Calculated properties

With PBE+D3(BJ), we obtain for ZrHf2S4Se2 in P3m1 a unit cell dimension a of 3.651 Å, a c-axis lattice parameter of 17.55 Å, a density of 6.020 g/cm³, a ⟨d_NN⟩ of 2.574 Å, a shortest Hf–neighbor distance in the first coordination shell of 2.537 Å and a longest center-to-vertex distance in the Hf coordination polyhedron of 2.670 Å.

With WC, we obtain for Mn2SnS4 in Cmmm (+2.4% biaxial strain in (001), no Poisson relaxation) a magnetization M of 0.0 Bohr magnetons per atom.

With PBEsol, we obtain for Mn2FePtNi12 in Pmmm a longest center-to-vertex distance in the Fe coordination polyhedron of 2.489 Å.

Calculations on Au3Cu5Sn8 in Pm (ε_[001] = +2%, uniaxial) with r²SCAN yield a D(E) averaged from about 0.4 eV below to about 0.4 eV above E_F of 0.309 states/eV per atom.

In experiments on La2O3 (P-3m1), the density is 6.51 g/cm³ (approximate). Calculations on La2O3 in P6/mmm (starting from the P321 structure) with PBE yield a density of 4.692 g/cm³, a ⟨d_NN⟩ of 2.465 Å, a unit cell dimension a of 6.367 Å, a c-axis lattice parameter of 3.285 Å and a shortest interatomic distance involving La of 2.465 Å.

Calculations on InBAsSb in Pmm2 with r²SCAN yield a unit cell dimension a of 3.492 Å, a b lattice parameter of 4.089 Å, a c-axis lattice parameter of 6.393 Å, a density of 5.862 g/cm³, a ⟨d_NN⟩ of 2.301 Å and a shortest In–neighbor distance in the first coordination shell of 2.645 Å.

Calculations on Sc3BiO6 in R3 (ε_[0001] = +1%, uniaxial) with PBEsol yield a m_e* of 1.32 m_e.

With PBE, we obtain for InBSb2 in R3m a V/N of 27 A^3/atom.

With PBE, we obtain for Si2CO6 in C2 (ε_[010] = +1%, uniaxial) a longest center-to-vertex distance in the O coordination polyhedron of 1.624 Å and a mean lateral strain ε_lat of -0.255 %.

With HSE06@PBE, we obtain for Al4Te2SeS in P3m1 a calculated electronic band gap of 1.6 eV.

With PBE, we obtain for double perovskite La2CrFeO6 in R-3 (ε_[0001] = -3%, uniaxial) (remark: not the ground state) a unit cell dimension a of 5.655 Å, a c-axis lattice parameter of 12.99 Å, a density of 6.668 g/cm³, a ⟨d_NN⟩ of 2.070 Å, a shortest Fe–neighbor distance in the first coordination shell of 2.025 Å and a longest center-to-vertex distance in the Fe coordination polyhedron of 2.025 Å.

With SevenNet-0 (machine-learned potential), we obtain for In2Ga2P2SbAs in Pmm2 a V/N of 26 A^3/atom.

In the lab, unstrained BaZrO3 (Pm-3m) shows a volume of 14.73 Å³/atom (diffraction). Calculations on cubic BaZrO3 in Pm-3m (+1% biaxial strain in the (111) plane) with PET-MAD-S 1.6 (machine-learned potential) yield a V/N of 15 A^3/atom.

Calculations on CO2 in Ima2 with HSE06@PBE yield a calculated electronic band gap of 9.4 eV.

Calculations on a sheet of MoReSe4 (+1.6% uniaxial strain in its plane, at right angles to a shortest lattice vector) with LDA yield a D(E) averaged from about 0.2 eV below to about 0.2 eV above E_F of 0.493 states/eV per atom.

Calculations on Ca5As3H in P6_3/mcm (under biaxial strain of -2% in the (0001) plane) with PBEsol yield a calculated electronic band gap of 0.4 eV.

With PBE+U, we obtain for Sr4V6O13 in I-43m an enthalpy of formation of -2.6 eV/atom.

Calculations on ZrTe2 in P-3m1 with r2SCAN+rVV10 yield a lowest optical-branch frequency at the BZ center (negative for an imaginary mode) of 103.4 cm^-1.

With PBEsol, we obtain for monoclinic Ba2BiTaO6 (under biaxial strain of -1% in the (001) plane) a unit cell dimension a of 10.29 Å, a b lattice parameter of 5.949 Å, a c-axis lattice parameter of 6.106 Å, a density of 8.210 g/cm³, a ⟨d_NN⟩ of 2.159 Å and a shortest Bi–neighbor distance in the first coordination shell of 2.334 Å.

With PBE, we obtain for TiNb3Ru4 in Cmmm (+1% uniaxial strain along [100]) a V/N of 16 A^3/atom.

Experimentally, CaZn2P2 (P-3m1) has a volume of 19.31 Å³/atom (diffraction). Calculations on CaZn2P2 in P-3m1 with PBEsol yield a V/N of 19 A^3/atom.

With GFN1-xTB (tight binding), we obtain for wurtzite GaN in P63mc (+3% biaxial strain in the (0001) plane) a strain energy of 14.70 meV/atom and a mean in-plane normal stress in the tension-positive convention of 5.718 GPa.

Calculations on MgCd5S6 in P31m (ε_[0001] = +3%, uniaxial) with PET-OMat-S (machine-learned potential) yield a strain energy of 4.438 meV/atom and a stress along the uniaxial loading direction (positive for tension) of 1.923 GPa.

Calculations on HfTiCSi in Pmn2_1 (under biaxial strain of +2.4% in the (001) plane) with PET-OMAD-S (machine-learned potential) yield a strain energy of 18.66 meV/atom and a mean in-plane normal stress in the tension-positive convention of 9.058 GPa.